Calculated properties

Formula & Symmetry & Functional & Computed band gap [eV] & measured \\
\hline
CaLaMgTaO6 & Pc & HSE06 hybrid DFT & 5.89 & - \\
SrPtZn & P-6m2 & r2SCAN meta-GGA & 0.00 & - \\
Cs2Ni2PaS4 & C2/m & HSE06 hybrid DFT & 0.88 & - \\
rhombohedral F6 Li1 Pu1 & R3̄ & r2SCAN meta-GGA & 1.62 & - \\
tetragonal Ba3 Cl2 O5 Y2 & I4/mmm & HSE06 hybrid DFT & 5.18 & - \\
C2H7CuNO6P2 & P21/c & HSE06 hybrid DFT & 4.40 & - \\
rhombohedral La₂NiMnO₆ & R3̄ & GW (G0W0@r2SCAN) & 2.72 & La2NiMnO6 (monoclinic B-site ordered double perovskite, P21/c): band gap = 1.42 eV (ceramic, UV-visible absorption) \\
monoclinic As1 Bi1 La4 Sb2 & P2/m & HSE06 hybrid DFT & 0.00 & - \\